Simulation summary

[SevenNet-0 (machine-learned potential)] BiSb3Se6, two-dimensional crystal, under an in-plane biaxial strain of +0.75%: strain energy Es = 0.506 meV atom⁻¹, mean in-plane stress (σxx + σyy)/2 (negative in compression) = 0.361 N/m
[PET-MAD-S 1.6 (machine-learned potential)] ordered Ti0.5Zr0.5Se2 (Imma, No. 74): volume = 24.4 Å^3/atom; vs experiment: Ti0.5Zr0.5Se2 (P2/m): volume = 23.13 Å³/atom (diffraction)